Ca5Au4 (P21/c): calculated and measured properties

Volume
- calculated, r²SCAN: 26.19 Å³/atom
- calculated, r²SCAN+rVV10: 25.7 Å³/atom
- calculated, PBE: 26.83 Å³/atom
- lab: 26.10 Å³/atom (diffraction)